| Crystal | Symmetry | Case | Method | Remark | Result | experiment |
|---|---|---|---|---|---|---|
| PtAgIn6 | P-6m2 | - | DFT (PBEsol) | - | lowest optical-branch frequency at the BZ center (negative for an imaginary mode) -51.17 cm^-1 | - |
| MoCu2Al | P6_3/mmc | - | DFT (PBEsol) | - | volume 13.5 Å^3/atom | - |
| NbSi | Pnma | - | r2SCAN meta-GGA | - | ΔEf -0.59 eV/atom | - |
| calcium dioxide | C2/c | - | HSE06 hybrid DFT | - | ΔEf -1.98 eV/atom | CaO2 (tetragonal, I4/mmm): formation enthalpy -659 kJ/mol |
| quartz (silicon(IV) oxide) | P3_221 | at 3 GPa | r2SCAN meta-GGA | - | volume 11.8 Å^3/atom | SiO2 (P3221) at ambient pressure: volume 12.58 Å³/atom (298 K, diffraction) |
| TiSn3S4Se4 | P3m1 | - | DFT-LDA | doubtful: the gap is so narrow that the bands may be inverted | hole effective mass mh* harmonically averaged over directions 0.455 mₑ | - |
| BaCa | P63/mmc | - | DFT (PBEsol) | - | ρph(300 K) in the ab plane 47.83 μΩ·cm; phonon-limited electrical resistivity ρc at 300 K 44.46 μΩ·cm; λe-ph 0.231; mean free path of electrons at 300 K 6.405 nm | - |
| ordered Sn0.25Si0.75 | P-3m1 | +4.5% uniaxial strain along [0001] | r2SCAN meta-GGA | - | lowest optical-branch frequency at the BZ center (negative for an imaginary mode) 52.69 cm^-1; isotropic average of the lattice thermal conductivity tensor at 300 K 50.16 W m⁻¹ K⁻¹; κph(300 K) perpendicular to the c axis 59.62 W m⁻¹ K⁻¹; c-axis phonon thermal conductivity κph at T = 300 K 31.25 W m⁻¹ K⁻¹; direction-averaged lattice contribution to the thermal conductivity at 300 K with every element isotopically pure 58.44 W m⁻¹ K⁻¹ | - |
| chalcopyrite cadmium germanium diphosphide | - | - | MS2 | - | calculated min. direct gap 1.346 eV | band gap 1.72 eV (chalcopyrite) |
| SiWCN | P3m1 | - | DFT (PBEsol) | without LO-TO splitting | ω_max(Γ) 893 cm^-1 | - |
| CdHgZn2Te4 | R3m | - | SevenNet-0 (machine-learned potential) | without LO-TO splitting | ω_max(Γ) 160 cm^-1 | - |
| ZnIn2SnO6 | R3 | +2.4% uniaxial strain along [0001], other dimensions held | DFT (PBEsol) | - | lowest optical-branch frequency at the BZ center (negative for an imaginary mode) 95.72 cm^-1 | - |